Calculated properties

AM05 gives Cr1 Li1 O4 Rb1 (space group P63, no. 173) a volume per atom of 17.0 Å^3/atom. Measurements on it find a volume of 16.89 Å³/atom (diffraction).